Calculations on Ga₂BaGe₂ (P-3m1) with rev-vdW-DF2 (remark: doubtful: it includes the strain energy of another functional's geometry) yield a ΔE_f of -0.4 eV/atom.
With PET-OMat-S (machine-learned potential), we obtain for Fe(Bi) (site 4 of 4) in Bi₈Te₃ (C2/m) (substituted fraction x = 1/24) (remark: doubtful: it includes the strain energy of another functional's geometry) a ΔE_sub of 2.6 eV.
Calculations on the (110) surface of PtIrGe₄ (I4₁/amd) (film thickness 4.2 Å) with r²SCAN yield a work function φ of 4.6 eV.
With PBEsol, we obtain for Si substituting for Ni in B2 NiMn (Pm-3m) (1 in 16) a length of lattice vector a of 2.866 Å, an average bond length at the dopant site (8 nearest neighbors) of 2.493 Å and a per-atom volume change ΔV/V_0 of -0.321 %.
With HSE06, we obtain for Br(Cl) (site 1 of 2) in MnPbNa₂Cl₆ (R3) (substituted fraction x = 1/24) a calculated maximum bandgap in the neighbourhood of the Fermi energy of 4.456 eV, a calculated energy of the lowest unoccupied state relative to the highest occupied state of 4.456 eV, a total magnetic moment per cell of 20 μ_B and a largest atomic spin magnetic moment of 4.629 μ_B.
With HSE06, we obtain for neutral As(Ga) in ordered Ga₀.₅Al₀.₅As (Cm) (40 atoms per supercell) a N(E) within ~0.4 eV of E_F of 0.287 states/eV per atom.
Calculations on BiAu (P6₃/mmc) with PBEsol yield a N(E) within ~0.2 eV of E_F of 0.387 states/eV per atom and an average Fermi velocity of 9.681 10⁵ m/s.
Calculations on Te(Bi) in BiCuSr (P-6m2) (substituted fraction x = 1/8) with HSE06 yield a ΔE_sub of -0.8 eV.
With HISS, we obtain for the (010) surface of Al₂Ga₃NP₄ (Cm) (film thickness 3.7 Å) (remark: doubtful: it includes the strain energy of another functional's geometry) a γ_surf of 0.7 J/m².
With r²SCAN, we obtain for Ga3BP4 (Amm2) a K_0 of 91 GPa.
Calculations on a neutral S-on-Nb antisite in Nb2Pt3S8Se2 (P-3m1) (45-atom cell, from the pure elements) with rVV10 yield an E_f of 3.8 eV.
With HSE06, we obtain for P(O) (next to 2 Ti) in layered perovskite TiSr₂O₄ (substituted fraction x = 1/20) a ΔE_sub of 8.3 eV.
Calculations on the (100) surface of Mn2Hg5 (P4/mbm) (4.9 Å film) with HSEsol (remark: doubtful) yield a spin polarization near the Fermi level of -27.49 %.
Experiment gives CoTiO3 (R-3) a volume of 10.27 Å³/atom (diffraction). Calculations on CoTiO3 (R-3) with rigid-ion Morse (force field) yield a mean atomic volume of 11 Å3/atom.
Calculations on Zn₃BeTe₄ (I-42m) with HSE06 yield a calculated energy gap of 2.7 eV.
Calculations on Sn₆Pb₂Se₇S (Cm) with r2SCANh (remark: doubtful: it includes the strain energy of another functional's geometry) yield an alloy formation enthalpy from the Pm parent compounds PbSn₃S₄ and PbSn₃Se₄ of 1.229 meV/atom.
Calculations on the (11-20) surface of Ca2AuO2Br (R-3m) (9.4 Å film) with r2SCAN+D4 yield a CBM depth below vacuum of 1.7 eV.
Calculations on Zr2Ti2BiSb (I4mm) with PET-MAD-S 1.6 (machine-learned potential) (remark: without LO-TO splitting) yield a highest Γ-point phonon frequency of 277 cm⁻¹.
Calculations on the (010) surface of InSrClBr₂ (P2₁/m) (film thickness 11.8 Å) with HSE12+SOC (remark: doubtful: it includes the strain energy of another functional's geometry) yield a γ_surf of 0.2 J/m².
Calculations on Zn₃Rh₂IrZr₃ (P-62m) with r²SCAN yield a ΔE_f of -0.7 eV/atom.
Calculations on HgTeSe2 (C2/m) with rVV10 yield a G_Hill of 15.58 GPa, a Young's modulus E in the Hill approximation of 40.27 GPa and a ν_H of 0.292.
Calculations on the (110) surface of NbWMo3 (I4mm) (4.5 Å film) with HSE06 yield a calculated energy gap of 0.0 eV.
With r²SCAN, we obtain for the (100) surface of Ni₃Pt₂Co₂ (C2/m) (film thickness 12.0 Å) a net spin moment of 1.0 μB/atom.
With HSE06, we obtain for the (11-20) surface of CuNi₃Ti₂ (P-3m1) (film thickness 8.3 Å) (remark: doubtful: it includes the strain energy of another functional's geometry) a γ_surf of 1.9 J/m².